## AsAlO3 [R3m]
PBEsol+D3(BJ) results
ΔHf: -2.15 eV atom⁻¹

## InGa2Sb3 [Cm]
HSE06 results
remark: doubtful: it includes the strain energy of another functional's geometry
relative energy vs. the Cm ordering with 44% heteroatomic pairs: 1.560 meV atom⁻¹

## CdZnTe2 [P3m1], under biaxial strain of +0.75% in the (0001) plane
mBJ results
average electron effective mass: 0.16 m_0

## Cd6Te5Se [P31m], +2.4% biaxial strain in the (0001) plane, other dimensions held
PBE+D3 results
theoretical smallest valence-to-conduction band gap at the same k-point: 0.437 eV

## hexagonal-diamond germanium, uniaxial ε_[11-20] = +3%, ε⊥ = 0
PBE results
remark: without LO-TO splitting
highest phonon wavenumber at q = 0 (without LO–TO splitting): 269 cm⁻¹
experiment: unstrained Ge (4-layer polytype, P63/mmc): highest zone-centre phonon 299 cm⁻¹ (powder, Raman)

## Fe4STe3 [P4mm]
r2SCAN results
net spin moment: 1.13 μB per atom

## IrPt2Te6 [C2/m]
LDA results
remark: doubtful: it includes the strain energy of another functional's geometry
ΔHf: -0.37 eV atom⁻¹

## zinc-blende cadmium telluride [F-43m], uniaxial [111] strain of -2.4%
PET-OMAD-S (machine-learned potential) results
E(ε) − E(0): 3.111 meV atom⁻¹
σ (uniaxial, tension positive): -1.195 GPa

## Ga2AsSb [P3m1]
PBEsol results
lowest q = 0 optical phonon frequency ν_opt (minus sign if imaginary): 40.49 cm⁻¹

## InBP2 [R3m]
PBE results
ΔHf: 0.13 eV atom⁻¹

## Si3C2Ge [P3m1], pressurized to 4 GPa
PBEsol results
relative volume variation: -2.522 %

## MgZnCl4 [C2/m], under biaxial strain of +2.4% in the (100) plane
LDA results
theoretical band gap: 3.92 eV

## ZnCdGaAl3O8 [R3m]
HSE06@PBE results
theoretical band gap: 4.56 eV

## MnVP2 [P-3m1]
PET-OMat-S (machine-learned potential) results
G_VRH: 92.55 GPa
Young's modulus (Voigt–Reuss–Hill average): 229.2 GPa
C11: 189.7 GPa
C12: 73.02 GPa
C13: 157.0 GPa
C33: 332.0 GPa

## Ba3SrMo4O16 [P1]
AM05 results
theoretical band gap: 3.91 eV

## Au2CuSn3 [R-3c], pressurized to 3 GPa
RPBE results
remark: doubtful: the average over energy may be far from the value at the Fermi level itself, and can even change the other way
electronic DOS in a window of about ±0.4 eV centered on the Fermi energy: 0.335 states/eV per atom

## LiCrRu2 [Fm-3m], under biaxial strain of -0.5% in the (001) plane
PET-MAD-S 1.6 (machine-learned potential) results
lowest q = 0 optical phonon frequency ν_opt (minus sign if imaginary): 152.5 cm⁻¹

## Nb2SeS [P-6m2]
PBEsol results
density: 7.627 g/cc
mean nearest-neighbor separation: 2.525 Å
unit-cell parameter a: 3.309 Å
lattice constant c: 6.816 Å
average of the 6 shortest interatomic distances from the Nb site: 2.561 Å

## Eu2HgAl [Fm-3m]
PBEsol results
mean carrier speed at the Fermi energy: 2.452 10⁵ m/s
largest local spin magnetic moment μ_spin: 6.735 Bohr magnetons

## cubic Laves phase ZrMo2, uniaxial [110] strain of +0.8%
EAM (force field) results
E(ε) − E(0): 0.846 meV atom⁻¹
σ (uniaxial, tension positive): 1.863 GPa

## rock-salt InN [Fm-3m]
PBE results
volume: 13.0 Å^3/atom
experiment: InN (P63mc): volume 15.39 Å³/atom (diffraction)

## molybdenum diselenide, two-dimensional structure, in the MoS2 lattice
HSE06 results
ionization energy: 5.56 eV

## CoNi7SiGe7 [Cm], +2.25% biaxial strain in the (100) plane
PBEsol results
volume: 13.2 Å^3/atom

## PdPbBi [I4mm], under biaxial strain of +0.5% in the (001) plane
optB88-vdW results
volume: 27.0 Å^3/atom